* GeSi₂ (space group Cm, no. 8), at 4 GPa: GGA-PBE volume 21 Å³ per atom
* K₄ZnP₂ (space group C222₁, no. 20), +4.5% biaxial strain in the (001) plane: GGA-PBEsol volume 32 Å³ per atom [lab value: unstrained K4ZnP2 (R-3m): volume 34.53 Å³/atom (diffraction)]
* Mg₃CdO₄ (space group Cm, no. 8), at 4 GPa: GGA-PBEsol volume 12 Å³ per atom
* Ga₄In₃Sb₇ (space group R3m, no. 160): PET-OMat-S (machine-learned potential) volume 33 Å³ per atom
* Sn₄S₇Se (space group R3m, no. 160): GGA-PBE volume 25 Å³ per atom
* W₂S₃Se (space group P3m1, no. 156): rev-vdW-DF2 volume 18 Å³ per atom
* YGa₂AlN₄ (space group Pm, no. 6), +1.6% uniaxial strain along [100]: PET-OMat-S (machine-learned potential) volume 13 Å³ per atom
* Si₃C₂Ge (space group P3m1, no. 156), at 4 GPa: rev-vdW-DF2 volume 13 Å³ per atom